Simulation summary

PBEsol run on Cs₂RbInF₆ in Fm3̄m finished: directionally averaged hole effective mass (harmonic mean) = 1.778 m0
WC+SOC run on Ru2CuAl6 in C2/m, +1.5% shear strain between [010] and [100] finished: mean density of states in a window of roughly ±0.2 eV centred on EF = 0.211 states/eV per atom
revPBE run on TaReS₂Se₂ in P3m1 finished: computed band-gap energy = 0.00 eV
GFN1-xTB (tight binding) run on PbTe in P63/mmc, -1.5% biaxial strain in the (0001) plane (remark: without LO-TO splitting) finished: maximum zone-center phonon frequency (no LO-TO splitting) = 165 cm-1 [measured: unstrained PbTe (Fm-3m): highest zone-centre phonon 31.69 cm⁻¹ (300 K, zone-centre TO phonon)]
PBEsol run on ZrSSe, sheet finished: average in-plane Young's modulus Y2D = 69.38 N/m
PBEsol run on Hf₃Nb₂WN₆ in Cmmm, at 20 GPa finished: mean atomic volume = 10.2 Å^3/atom
LDA run on Li₂Be₂SiS in P4mm finished: mean atomic volume = 13.0 Å^3/atom
PET-MAD-S 1.6 (machine-learned potential) run on NbMoN₂ in P3̄m1, +1.2% biaxial strain in the (10-10) plane finished: mean atomic volume = 10.6 Å^3/atom
rev-vdW-DF2 run on Sr₂Pb₂O₃S in Fmm2, -1.6% biaxial strain in the (001) plane finished: mean atomic volume = 21.1 Å^3/atom
PET-OMat-S (machine-learned potential) run on NdAlGe in I4₁md finished: E_form = -0.68 eV/atom
LDA run on CsPbBr₂I in P4/mmm, -0.8% uniaxial strain along [110] finished: computed band-gap energy = 1.16 eV
LDA run on ordered Sn₀.₃₇₅Si₀.₆₂₅ in Cmm2, +1% uniaxial strain along [100] finished: energy difference ΔE with respect to the unstrained lattice = 0.812 meV/atom, axial stress under uniaxial loading (tensile positive) = 1.088 GPa